Calculated properties

MACE-MPA-0 (machine-learned potential) predicts that AuCuS (space group Cmcm) (on the lattice of AgCuS) (remark: without LO-TO splitting) has a highest zone-center phonon frequency of 322 cm-1.

HISS gives AgZnVO<sub>4</sub> (space group I-4, no. 82) (+0.8% (100) biaxial strain) (remark: without LO-TO splitting) a highest zone-center phonon frequency of 925 cm-1.

r2SCAN+D3(BJ) predicts that SnGe<sub>5</sub>P<sub>6</sub> (space group Cm, no. 8) (at p = 6 GPa) (remark: without LO-TO splitting) has a highest zone-center phonon frequency of 406 cm-1.

r2SCAN+rVV10 gives CdZnTe<sub>2</sub> (space group P3m1, no. 156) (in the unit cell of PbZnTe<sub>2</sub>) (remark: without LO-TO splitting) a highest zone-center phonon frequency of 205 cm-1.

GGA-PBEsol predicts that lead antimonate (space group Imma, no. 74) (remark: without LO-TO splitting) has a highest zone-center phonon frequency of 729 cm-1.

HSE predicts that gadolinium vanadate (space group P4/nbm, no. 125) (ε_[110] = -3%, uniaxial) (remark: without LO-TO splitting) has a highest zone-center phonon frequency of 854 cm-1. Measurements on unstrained GdVO4 (I41/a) find a highest zone-centre phonon of 830 cm⁻¹ (Raman).

r²SCAN predicts that Cs<sub>2</sub>Na<sub>3</sub>LiF<sub>6</sub> (space group C2, no. 5) (remark: without LO-TO splitting) has a highest zone-center phonon frequency of 414 cm-1.

r²SCAN gives LiSnAs (space group R-3m, no. 166) (remark: without LO-TO splitting) a highest zone-center phonon frequency of 332 cm-1.

r²SCAN predicts that Ag<sub>2</sub>VPO<sub>6</sub> (space group C2/m, no. 12) (-1% (010) biaxial strain) (remark: without LO-TO splitting) has a highest zone-center phonon frequency of 1071 cm-1.

PET-OMat-S (machine-learned potential) predicts that BaAuCd<sub>3</sub> (space group I4mm, no. 107) (remark: without LO-TO splitting) has a highest zone-center phonon frequency of 124 cm-1.

MACE-MPA-0 (machine-learned potential) gives Sr2Cd2SiGe (space group P4mm) (remark: without LO-TO splitting) a highest zone-center phonon frequency of 202 cm-1.

rev-vdW-DF2 gives Sn<sub>3</sub>Ge<sub>8</sub>Pb (space group P3m1, no. 156) (-2.25% (11-20) biaxial strain) (remark: without LO-TO splitting) a highest zone-center phonon frequency of 247 cm-1.

GGA-PBEsol predicts that Mg<sub>2</sub>HgZnTe<sub>4</sub> (space group Pmm2, no. 25) (+0.8% (100) biaxial strain) (remark: without LO-TO splitting) has a highest zone-center phonon frequency of 259 cm-1.

GGA-PBEsol predicts that Mg<sub>2</sub>Cd<sub>2</sub>Zn<sub>2</sub>Te<sub>5</sub>S (space group C2, no. 5) (remark: without LO-TO splitting) has a highest zone-center phonon frequency of 311 cm-1.

GGA-PBEsol predicts that HfZrCN (space group P-6m2) (remark: without LO-TO splitting) has a highest zone-center phonon frequency of 693 cm-1.

HISS predicts that AgTaCl<sub>6</sub> (space group R-3, no. 148) (at p = 0.5 GPa) (remark: without LO-TO splitting) has a highest zone-center phonon frequency of 395 cm-1.

PET-MAD-S 1.6 (machine-learned potential) predicts that CdLa<sub>3</sub>O (space group Pm-3m, no. 221) (ε_[110] = -1%, uniaxial) (remark: without LO-TO splitting) has a highest zone-center phonon frequency of 327 cm-1.

HSE predicts that Be<sub>3</sub>ZnSe<sub>4</sub> (space group P-43m, no. 215) (remark: without LO-TO splitting) has a highest zone-center phonon frequency of 559 cm-1.

r²SCAN gives BaVN<sub>2</sub> (space group P4/nmm, no. 129) (remark: without LO-TO splitting) a highest zone-center phonon frequency of 758 cm-1.

r²SCAN predicts that Ca<sub>2</sub>AuPd (space group P4/mmm, no. 123) (remark: without LO-TO splitting) has a highest zone-center phonon frequency of 205 cm-1.

HSE gives MgCd<sub>3</sub>O<sub>4</sub> (space group P-43m, no. 215) (ε_[110] = -0.75%, uniaxial) (remark: without LO-TO splitting) a highest zone-center phonon frequency of 507 cm-1.

r²SCAN gives NbTaMo<sub>4</sub> (space group Cmmm, no. 65) (+3% shear deformation between [100] and [001]) (remark: without LO-TO splitting) a highest zone-center phonon frequency of 274 cm-1.

GGA-PBEsol predicts that NbRuIr (space group P6<sub>3</sub>/mmc, no. 194) (remark: without LO-TO splitting) has a highest zone-center phonon frequency of 239 cm-1.

GGA-PBEsol gives MgCdO2 (space group R3m) (remark: without LO-TO splitting) a highest zone-center phonon frequency of 550 cm-1.

GGA-PBEsol gives wurtzite-derived Zn<sub>2</sub>PN<sub>3</sub> (uniaxially strained by +2% along [100], zero transverse strain) (remark: without LO-TO splitting) a highest zone-center phonon frequency of 948 cm-1.

GGA-PBEsol gives La<sub>2</sub>NiP<sub>2</sub> (space group I4/mmm, no. 139) (+3% (100) biaxial strain) (remark: without LO-TO splitting) a highest zone-center phonon frequency of 392 cm-1.

GGA-PBEsol gives CaZn<sub>3</sub>Al<sub>4</sub> (space group P4/mmm, no. 123) (remark: without LO-TO splitting) a highest zone-center phonon frequency of 299 cm-1.

r2SCAN+rVV10 predicts that SnGeO<sub>2</sub> (space group P4/nmm, no. 129) (remark: without LO-TO splitting) has a highest zone-center phonon frequency of 557 cm-1.

HSE predicts that Fr<sub>2</sub>Mn<sub>2</sub>BrCl<sub>5</sub> (space group Amm2, no. 38) (uniaxially strained by +2.4% along [100], zero transverse strain) (remark: not the ground state; without LO-TO splitting) has a highest zone-center phonon frequency of 259 cm-1.

HSE gives IrPS (space group P213) (+1.2% uniaxial strain along [001]) (remark: without LO-TO splitting) a highest zone-center phonon frequency of 489 cm-1.

PET-OMat-S (machine-learned potential) predicts that Co2ZrGe2 (space group I4/mmm) (-1.6% biaxial strain in the (110) plane) (remark: without LO-TO splitting) has a highest zone-center phonon frequency of 340 cm-1.

PET-OMAD-S (machine-learned potential) predicts that cubic gallium antimonide (remark: without LO-TO splitting) has a highest zone-center phonon frequency of 214 cm-1. In the lab, it shows a highest zone-centre phonon of 225.6 cm⁻¹ (zinc blende, Raman scattering).